Q: What does DFT-r2SCAN give for a Mg3Al4Mo(HPO4)4(PO4)4·8H2O(001) slab (space group P1) (remark: may be polar)?
A: The surface energy is 0.7 J m⁻².

Task: estimate the r²SCAN+rVV10 result for a Mg2Cd2Te3Se(30-1) slab (space group Cm).
Answer: surface energy 0.4 J m⁻²

Q: What does DFT-r2SCAN give for a C14 YMg2(11-22) slab (space group P6_3/mmc)?
A: The surface energy is 1.0 J m⁻².

Task: estimate the DFT-r2SCAN result for K2FeC4O4 (space group Fddd).
Answer: atomic volume 17 Å³/atom
As measured, it has a volume of 16.80 Å³/atom (diffraction).

Q: What does DFT-r2SCAN give for the (110) facet of praseodymium cadmium silicide (Pr2CdSi2) (space group P4/mbm)?
A: The surface energy is 1.1 J m⁻².

Task: estimate the DFT-r2SCAN result for In5As3S3 (space group Cm).
Answer: atomic volume 28 Å³/atom

Q: What does r²SCAN+rVV10 give for scandium hafnium sulfide (Sc2HfS4) (space group Cmmm)?
A: The ρ is 4.83 g cm⁻³, the decomposition energy (negative if stable) is 11 meV atom⁻¹, the cohesive energy Ec is 5.99 eV atom⁻¹ and the DOS(EF) is 0.40 per eV per atom.

Q: What does r²SCAN+rVV10 give for neutral V_Cd in ordered Mg0.5Cd0.5Te (space group P-4m2) (under cadmium-rich conditions)?
A: The defect formation energy is 3.3 eV.

Q: What does DFT (LDA) give for the (101) facet of titanium silicide (Ti2Si) (space group I4/mcm)?
A: The WF is 3.9 eV.

Task: estimate the r²SCAN+U result for the (010) facet of nickel vanadium oxide (Ni2V4O9) (space group Cc).
Answer: energy change upon H2O adsorption on a metal or metalloid ion -1.46 eV, energy change upon CO adsorption on a metal or metalloid ion -0.95 eV and adsorption energy difference (CO minus H2O) at a metal or metalloid cation site 0.51 eV

Q: What does r²SCAN0 give for Ba27O26Se (space group Fm-3m) (no spin)?
A: The atomic volume is 22 Å³/atom.

Q: What does the study of a defect in DD-RSH-CAM (with r²SCAN+rVV10's lattice and size correction) give for interstitial Mg in Cd3BeTe4 (space group P-43m)?
A: The EC − ED (DD-RSH-CAM) is 0.39 eV and the deepest defect level from the nearest band edge (DD-RSH-CAM) is 0.39 eV.